First-principles data

r²SCAN+rVV10 gives CuZn2AlSe4 (space group P-42c) a mass per unit volume of 5.10 g/cm³, a ΔE vs. competing phases of 5 meV atom⁻¹ and a crystal binding energy relative to isolated atoms of 3.53 eV per atom.
When NiB (Cmcm) is measured, the volume is 8.02 Å³/atom (diffraction). GGA-PBE predicts that NiB (nickel monoboride) (space group Cmcm) has a V/N of 8.1 Å³/atom.
r²SCAN predicts that PbYVWO8 (space group I-4) has a V/N of 13.2 Å³/atom.
r²SCAN+U gives MnF4 (space group Pna21) a maximum on-site magnetic moment of 2.38 Bohr magnetons, a net magnetization of 0.62 T and an energy of the lowest non-ferromagnetic order relative to the ferromagnetic state of 1 meV per magnetic atom.
r²SCAN+rVV10 gives NaCuTe (space group P4/nmm) a ΔH_f of -0.57 eV per atom.
GGA-PBE gives KLiMoO4 (space group P63) a V/N of 18.3 Å³/atom.
r²SCAN gives NaRh2H7 (space group I4/mmm) a q_Bader(H) of -0.15 e.
r²SCAN+U gives Cr2TeO6 (space group P21212) a ΔH_f of -1.86 eV per atom.
r²SCAN gives EuYScZrO6 (space group P21) a V/N of 12.9 Å³/atom.
HSE predicts that Ba4Zr3TiO12 (space group Amm2) has a theoretical minimum direct band gap of 4.89 eV, a mass per unit volume of 6.14 g/cm³ and a ΔE vs. competing phases of 2 meV atom⁻¹.
vdW-DF-cx predicts that Ca2PaN2 (space group P-3m1) has a V/N of 19.2 Å³/atom.
Experiment gives Cs2SnI2Br4 (alloy, Fm-3m) a band gap of 1.63 eV (film, from diffuse reflectance spectra). HSE predicts that Cs2SnI2Br4 (space group P42/mnm) has a theoretical minimum direct band gap of 1.59 eV.